DFT results

compound, space group, case, method, remark, volume [Å^3/atom], measured
manganese aluminate spinel, -, -, PBE+U, -, 10.2, -
ReWO6, Pmma, uniaxial [100] strain of +2%, GGA-PBEsol, -, 13.5, -
PdCoFe2, Pmmm, -, PET-OMat-S (machine-learned potential), -, 12.8, -
tetragonal tungsten disilicide, I4/mmm, biaxially strained by -0.75% in the (100) plane, PET-OMat-S (machine-learned potential), -, 13.5, unstrained WSi2 (I4/mmm): volume 13.48 Å³/atom (diffraction)
MoWO6, P21/m, biaxially strained by +2% in the (001) plane, LDA, -, 13.8, -
TaNbP2, Imm2, -3% biaxial strain in the (010) plane, GGA-PBEsol, -, 15.0, -
InAuI4, C2/m, pressure: 3 GPa, BLYP+D3, -, 34.0, -
Fe2Pt3Ni3, Cmmm, at 10 GPa, GGA-PBE, -, 12.6, -
Al3NP2, C222, -, GGA-PBEsol, -, 16.4, -
Zn4S3Se, P3m1, biaxially strained by +1.5% in the (11-20) plane, Stillinger-Weber (force field), -, 20.9, -
CoFe, P-6m2, -, GGA-PBEsol, -, 9.8, CoFe (Pm-3m): volume 11.66 Å³/atom (diffraction)
rock-salt ZrN, Fm-3m, -, LDA, -, 11.6, volume 11.99 Å³/atom (diffraction)
CuAu2Ni, C2/m, pressure: 3 GPa, GGA-PBEsol, -, 14.1, -
ZrHfCl8, P2, pressure: 2 GPa, vdW-DF-cx, -, 23.7, -
HZO, Cmmm, -, LDA, -, 12.3, -
γ-Nb4N3, -, -, GGA-PBEsol, -, 11.6, -
Ge8S3Se5, C2/m, pressure: 1.5 GPa, GGA-PBE, -, 21.1, -
GaAlN2, P3m1, +1% uniaxial strain along [0001], revPBE+D3(BJ), -, 10.9, -
SnPb3S2Te2, P4/mmm, -, GGA-PBEsol, -, 29.4, -
Nb5N6, P63/mcm, biaxially strained by +1% in the (11-20) plane, PET-MAD-S 1.6 (machine-learned potential), -, 11.3, unstrained Nb5N6 (P63/mcm): volume 11.02 Å³/atom (diffraction)
VInC2, P3m1, -, PET-MAD-S 1.6 (machine-learned potential), -, 13.8, -
TaNbCSi, P4/mmm, -, MACE-MPA-0 (machine-learned potential), -, 13.9, -
In2PAs, R3m, -, MACE-MPA-0 (machine-learned potential), -, 28.1, -
InGa4Al3N8, Cm, +3% uniaxial strain along [001], SevenNet-0 (machine-learned potential), -, 11.9, -
TaNbMo2Ir4Si4, Pm, -2.4% biaxial strain in the (001) plane, GGA-PBEsol, -, 13.9, -
ZnNiCo2, P4/mmm, -, GGA-PBEsol, -, 11.0, -
Cs6AuCuO2, P-6m2, -, MACE-MPA-0 (machine-learned potential), -, 39.4, -
wurtzite beryllium telluride, -, uniaxial [11-20] strain of +1.5%, PET-OMat-S (machine-learned potential), -, 22.9, -
2H-tin disulfide, P-3m1, pressure: 1.5 GPa, PET-MAD-S 1.6+D3(BJ) (machine-learned potential), -, 22.0, -
GeSi7, Amm2, -, PET-OMat-S (machine-learned potential), -, 20.8, -
Ni2CoFe, R3m, pressure: 1.5 GPa, EAM (force field), -, 11.2, -
antiferrodistortive strontium titanate, -, -, rigid-ion Morse (force field), doubtful, 12.1, volume 11.84 Å³/atom (diffraction)